Within rev-vdW-DF2, orthorhombic indium aluminum sulfide InAlS2 (Pnma) is found to have a hole mass (harmonic mean over directions) of 0.514 m_e and an energy relative to the I4/mcm structure of 93.60 meV/atom. Within HSE06+D3, rhombohedral LiH3N3C3Se3Cl (R3m) is found to have a computed smallest direct gap of 2.396 eV. rhombohedral Nb2CSe2 (R-3m) ((0001)-plane biaxial strain: -2%) was studied in r²SCAN+D3(BJ), where its energy relative to the unstrained cell equals 13.33 meV/atom and its mean in-plane stress, positive in tension equals -6.257 GPa. Pt5Cu (P4/mmm) was studied in HSE06, where its computed band gap equals 0.00 eV. Within PBEsol, rhombohedral cadmium tin chloride CdSnCl6 (R-3) is found to have a bulk modulus of 27 GPa. MoFe4Au (F-43m) (+2% biaxial strain in the (001) plane, other dimensions held) was studied in PBEsol (remark: doubtful), where its density of states within about 0.2 eV of the Fermi level equals 0.773 states/eV per atom, its spin polarisation near the Fermi level equals -3.53 %, its largest spin moment on one atom equals 1.863 μB, its energy relative to the unstrained cell equals 13.99 meV/atom and its mean in-plane stress, positive in tension equals 9.120 GPa. Experiment gives Mg3N2 (anti-bixbyite, Ia-3) a band gap of 2.8 eV. Within r²SCANh, anti-La2O3-type Mg3N2 is found to have a computed band gap of 2.98 eV. Within PBEsol+DMFT, triclinic Ni12AlAgCu2 intermetallic (P-1) ((010)-plane biaxial strain: +1.5%) is found to have a computed band gap of 0.00 eV. trigonal Rb3ClBr2 (P-3m1) was studied in r²SCAN-L, where its computed band gap equals 4.74 eV. Within PBEsol, FeTi2S4 (F-43m) (+3% biaxial strain in the (111) plane) is found to have a net moment of 0.00 μB per atom. orthorhombic GaInNAs (Pmm2) was studied in PBEsol, where its energy of formation equals -0.06 eV per atom. cubic Zn6NAsBi2 (Fm-3m) was studied in PBEsol+D3(BJ), where its density of states within about 0.2 eV of the Fermi level equals 0.459 states/eV per atom. tetragonal MgScGa6 intermetallic (P4/mmm) was studied in LDA (remark: doubtful: it includes the strain energy of another functional's geometry), where its energy of formation equals -0.30 eV per atom. Within HSE12, triclinic gallium niobium oxide GaNbO4 (P1) is found to have a computed band gap of 4.61 eV. Within PBEsol, monoclinic zirconium gallium fluoride ZrGa2F8 (C2/m) is found to have a mean electron mass of 0.98 electron masses. matlockite-type BaFCl (P4/nmm) (on the lattice of BaFBr) was studied in HSE06, where its computed band gap equals 6.90 eV. Within r²SCAN+D3(BJ), KSbCl4 (C2/m) is found to have a hole mass (harmonic mean over directions) of 1.456 m_e, a shear modulus (Hill average) of 9.01 GPa, a Young's modulus (Hill average) of 22.92 GPa and a Poisson's ratio (Hill average) of 0.271. In experiments on CO2 (alpha-CO2 (cubic), Pa-3), the highest zone-centre phonon is 2344 cm⁻¹ (film, 65 K, infrared transmission spectroscopy). Within PET-MAD-S 1.6+D3(BJ) (machine-learned potential), tetragonal CO2 (P4_2/mnm) (pressurized to 0.5 GPa) (remark: without LO-TO splitting) is found to have a top optical phonon of 2280 cm⁻¹. Within r2SCAN, trigonal MnCo3Ga2 intermetallic (P-3m1) (pressurized to 1.5 GPa) is found to have a net moment of 0.81 μB per atom. Within PBEsol, orthorhombic FeCaOTe (Cmcm) (remark: doubtful) is found to have a mean electron mass of 2.32 electron masses. Within SevenNet-l3i5 (machine-learned potential), orthorhombic cesium yttrium fluoride CsY2F7 (Cmmm) is found to have a bulk modulus of 59 GPa. Within r2SCAN, monoclinic YTeS (Cm) is found to have a volume of 29.0 Å³ per atom. rhombohedral vanadium chromium germanide V3Cr3Ge2 (R32) (+1.6% biaxial (0001) strain at constant perpendicular cell length) was studied in optB88-vdW, where its density of states within about 0.2 eV of the Fermi level equals 0.543 states/eV per atom. As measured, CrTe (P63/mmc) has a saturation moment per atom of 1.25 μB (0 K). NiAs-type CrTe was studied in vdW-DF-cx, where its net moment equals 1.95 μB per atom.